First-principles data

WO3 [Pm-3m] by LDA → theoretical band gap 0.48 eV [measured: WO3 (P21/c): band gap = 2.7 eV (n-type)]
cubic spinel ZnGa₂O₄ by PBE0@PBE → theoretical band gap 5.02 eV
SbI₃, sheet, in-plane strain: -1.6%, biaxial by HSE06@PBE → theoretical band gap 2.85 eV
ordered TaGe₀.₅Si₁.₅ [Amm2] by LDA (VWN) → theoretical band gap 0.00 eV [measured: TaGe0.5Si1.5 (alloy): band gap = 0 eV (metallic, no gap)]
CoNiO₂ [P2/m], +2.4% (100) biaxial strain by r2SCAN → theoretical band gap 1.22 eV
AlB5N6 [R32], +2% biaxial strain in the (0001) plane by PBE0@PBE → theoretical band gap 5.79 eV
SnCl₄ [P2/c], lattice parameters set to ZrCl₄ values by r2SCAN+rVV10 → theoretical band gap 2.77 eV
alpha-Sn by r2SCAN+rVV10 → theoretical band gap 0.00 eV [measured: band gap = 0.0 eV (α, 300 K)]
ordered PbS₀.₂₅Se₀.₂₅Te₀.₅ [Pm] by rev-vdW-DF2 → theoretical band gap 0.39 eV
HfSiCSn [R3m] by PBE → theoretical band gap 0.00 eV
EuBi₃ [P4/mmm], lattice parameters set to EuSn₃ values by LDA → theoretical band gap 0.00 eV
GaAlAs2 [P3m1] by BLYP → theoretical band gap 0.81 eV
rock-salt SrTe [Fm-3m] by PBE0@PBE → theoretical band gap 3.22 eV [measured: smallest direct gap = 3.6 eV (optical spectroscopy)]
2H-ScCuO₂ [P6₃/mmc], -2.4% (10-10) biaxial strain by B3LYP → theoretical band gap 3.95 eV [measured: unstrained ScCuO2 (phase not stated): optical gap = 3.3 eV]
rock-salt LaS [Fm-3m], at 1.5 GPa by PBE → theoretical band gap 0.00 eV [measured: LaS (Fm-3m) at ambient pressure: band gap = 0 eV (a metal, no gap)]
orthorhombic MgSiN2 [Pna21], -1.2% biaxial strain in the (010) plane by PBEsol → theoretical band gap 4.14 eV [measured: unstrained MgSiN2 (Pna21): band gap = 5.6 eV (X-ray emission and absorption)]